DFT results

| Crystal | Space group | Case | Method | Remark | Result | experiment |
|---|---|---|---|---|---|---|
| PdNiSb | F-43m | (110) surface, 10.4 Å film | LDA | doubtful: it includes the strain energy of another functional's geometry | specific surface energy 1.39 J/m² | - |
| Pt2RhTi3 | P4/mmm | - | r2SCAN+SOC | - | calculated band gap 0.00 eV | - |
| calciotantite (Ta4CaO11) | - | P_O (site 3 of 3), 1/22 substitution | HSE06 | - | a-axis length 6.221 Å; unit cell dimension c 12.41 Å; average nearest-neighbor distance at the 2-coordinate dopant site 2.527 Å; relative change in mean atomic volume 1.945 % | - |
| PdFeP(100) | P4/nmm | d_slab = 10.8 Å | r2SCAN+rVV10 | - | magnetic moment per atom 0.66 μB/atom | - |
| AlCo2Ge | Fm-3m | Ga_Al, 1/8 substitution | r2SCAN+rVV10 | - | energy of substitution 0.78 eV | - |
| InSnSb2 | R-3m | - | HSE06 | - | density of electronic states g(E) within roughly 0.4 eV on either side of the Fermi level 0.444 states/eV per atom | - |
| Hf5SSe9 | P3m1 | Cu_i^{0}, 60-atom host supercell | r2SCAN+D3(BJ) | - | greatest distance moved by any host atom 0.179 Å | - |
| PdBa2Se | R-3m | Pd_Se^{0}, relative to the pure elements, supercell of 28 atoms | PBEsol | - | formation energy 3.44 eV | - |
| Zn3Pt2Sc | P6/mmm | - | r2SCAN | - | a-axis length 5.109 Å; unit cell dimension c 4.275 Å | - |
| Zn2PdAg3Mg2 | Fmmm | - | SG4 | doubtful: the cell and its end members may not have kept one structure | formation energy referenced to the P4/mmm phases of MgAg2Zn and MgPd2Zn 14.08 meV atom⁻¹ | - |
| RbCsHOCl | Cm | V_H^{0}, 30-atom host supercell | N12 | - | cell spin magnetic moment 1 μ_B; largest single-site spin moment (m_max) 0.782 μ_B | - |
| Ta3Cu | Pm-3n | neutral Ta-on-Cu antisite, 32-atom cell, Ta-rich | PET-OMat-S (machine-learned potential) | - | formation energy 0.30 eV | - |
| chalcopyrite AlCuSe2 | - | - | HSE06 | - | calculated band gap 2.35 eV | band gap = 2.67 eV (295 K) |
| Zn2Rh2Mg | - | (100) surface slab, approximately 14 Å thick, indexed in the ordered unit cell, with Cd on the outermost Zn sites | vdW-DF-cx | - | density of electronic states g(E) within roughly 0.2 eV on either side of the Fermi level 0.463 states/eV per atom | - |
| Mn2LaGeSi(100) | I4mm | d_slab = 6.0 Å | HSE06 | doubtful: it includes the strain energy of another functional's geometry | specific surface energy 1.51 J/m² | - |
| In4AlPAs4 | I-4m2 | (100) surface, 8.4 Å film | HISS | - | CBM depth below vacuum 3.71 eV | - |